Calculated properties

With PBE, we obtain for GeHfO$_{4}$ (Pmn2$_{1}$, No. 31) an atomic volume of 11.2 Å3/atom. Experimentally, GeHfO4 (I41/a) has a volume of 10.34 Å³/atom (diffraction).
With LDA, we obtain for GePbC2 (P-6m2) an electron effective mass m* of 0.16 m₀.